Within revPBE+D3(BJ), InAlO3 (space group R32) is found to have a theoretical Eg of 2.40 eV.
Within PET-OMat-S (machine-learned potential), MnFePt6 (space group Fm-3m) (remark: not the ground state; without LO-TO splitting) is found to have a highest Γ-point phonon frequency of 205 cm^-1.
BaCaTi2O6 (space group P4/mmm) ([110]–[001] shear strain: +3.6%) was studied in DFT-PBE (remark: doubtful), where its harmonic mean of the directional hole effective masses equals 1.253 m0.
Sr2ZrRuO6 (space group P4/mmm) was studied in SevenNet-0 (machine-learned potential), where its min. optical phonon freq. at Γ (imag. as negative) equals -145.4 cm^-1.
Within DFT (LDA), Al2PAs (space group R3m) is found to have a theoretical smallest direct gap of 2.093 eV.
NiB (nickel monoboride) (space group Pm-3m) was studied in DFT-PBEsol, where its density of electronic states g(E) within roughly 0.2 eV on either side of the Fermi level equals 0.437 states/eV per atom, its Hill shear modulus equals 82.81 GPa, its isotropic Young's modulus in the Voigt–Reuss–Hill (VRH) scheme equals 227.8 GPa, its elastic constant C11 equals 380.1 GPa, its elastic constant C12 equals 266.7 GPa and its elastic constant C44 equals 106.7 GPa.
Within DFT-PBEsol, ilmenite-type ZnSnO3 (space group R-3) (+3% biaxial strain in the (0001) plane, other dimensions held) is found to have an average nearest-neighbor distance of 2.070 Å, a smallest first-neighbour distance of zinc of 2.065 Å and a longest Zn bond length in the first coordination shell of 2.386 Å.
Within vdW-DF, AlNbO4 (aluminum niobate) (space group P-4m2) (at 10 GPa) (remark: doubtful) is found to have a conduction-band effective mass of 0.75 m0.
Within DFT-PBEsol, CsCl-type InRh (space group Pm-3m) is found to have a lattice parameter a of 3.190 Å, a theoretical density of 11.13 g cm⁻³ and an average nearest-neighbor distance of 2.763 Å. Measurements on it find a = 3.196 Å (diffraction).
CdTiPAs (space group R3m) (biaxially strained by -2% in the (0001) plane) was studied in PET-MAD-S 1.6 (machine-learned potential), where its min. optical phonon freq. at Γ (imag. as negative) equals 44.47 cm^-1.
Within DFT-PBE, Ag3In3Sn2 (space group Pmm2) is found to have an average volume per atom of 24.1 A^3/atom.
Within DFT-PBEsol, ScInN2 (space group Cm) (uniaxial strain ε = -2.4% along [100]) is found to have an average volume per atom of 11.8 A^3/atom.
Within DFT (LDA), Cs2Se (cesium selenide) (space group P6_3/mmc) (at 2 GPa) is found to have a conduction-band effective mass of 0.31 m0.
AlCu2GaO4 (space group P-3m1) was studied in HSEsol, where its theoretical Eg equals 2.88 eV. Experimentally, CuAl0.5Ga0.5O2 (alloy, R-3m) has a band gap of 2.84 eV (optical absorption).
Within DFT (LDA), Fe2Co3Ag3 (space group P4mm) (remark: doubtful: it includes the strain energy of another functional's geometry) is found to have a ΔEf of 0.28 eV atom⁻¹.
Li3FeN2 (lithium iron nitride) (space group Ibam) was studied in PET-OMat-S (machine-learned potential), where its ΔEf equals -0.45 eV atom⁻¹.
LiI (space group Fm-3m) (at 2 GPa) was studied in GW (G₀W₀@LDA), where its theoretical Eg equals 6.05 eV. When LiI (rock salt, Fm-3m) at ambient pressure is measured, the band gap is 6.1 eV (mostly low-temperature values).
Within PET-MAD-S 1.6 (machine-learned potential), LuF3 (lutetium fluoride) (space group P-3m1) is found to have an average volume per atom of 13.7 A^3/atom.
Within DFT (LDA), Sc2Ge2Te5 (space group P-3m1) (remark: doubtful: it includes the strain energy of another functional's geometry) is found to have a ΔEf of -0.63 eV atom⁻¹.
YInGa4Al2N8 (space group Pm) (uniaxial strain ε = -1.2% along [100]) was studied in GLLB-SC, where its harmonic mean of the directional hole effective masses equals 1.025 m0.
Within DFT-PBEsol, BaPbZrHfO6 (space group Pmmm) (remark: doubtful) is found to have a harmonic mean of the directional hole effective masses of 1.633 m0.
Within DFT (LDA), tetragonal PbTiO3 (space group P4mm) (+0.8% biaxial strain in the (001) plane) is found to have an average volume per atom of 12.0 A^3/atom. In experiments on unstrained PbTiO3 (P4mm), the volume is 12.63 Å³/atom (diffraction).
Within DFT (LDA), a two-dimensional structure of WTeSe is found to have a min. optical phonon freq. at Γ (imag. as negative) of 142.1 cm^-1.
K2SrH2Br2 (space group P4/mmm) (at 2 GPa) was studied in PBE+D3, where its theoretical Eg equals 2.84 eV.
Within MACE-MPA-0+D3(BJ) (machine-learned potential), K2LaLuTe4 (space group C2/m) is found to have an average volume per atom of 35.3 A^3/atom.
Within WC, a two-dimensional structure of SnSe (tin selenide) (biaxially strained in plane by -2%) is found to have an ionisation energy of 4.09 eV.
Fe3Pt4Ni5 (space group Pmmm) (+2.4% uniaxial strain along [001]) was studied in EAM (force field), where its strain energy per atom equals 1.827 meV atom⁻¹ and its axial stress under uniaxial loading (tensile positive) equals 2.143 GPa.
CdPbSSe (space group R3m) was studied in DFT-PBEsol, where its ΔEf equals -0.42 eV atom⁻¹.
Cd3ZnS3Se (space group Pm) (+0.75% uniaxial strain along [010]) was studied in DFT-HSE06, where its theoretical Eg equals 2.24 eV.
Within GW (G₀W₀@PBE), Cs2Ge2Cl3Br3 (space group Cm) is found to have a theoretical smallest direct gap of 1.471 eV.
CrH2 (chromium dihydride) (space group Fm-3m) (at the lattice parameters of VH2) was studied in DFT-PBE, where its spin polarisation near the Fermi level equals 33.83 %.
Within SevenNet-0 (machine-learned potential), In2PSb (space group P3m1) (biaxially strained by -3.6% in the (10-10) plane) is found to have a strain energy per atom of 14.00 meV atom⁻¹ and a mean in-plane stress (negative in compression) of -2.036 GPa.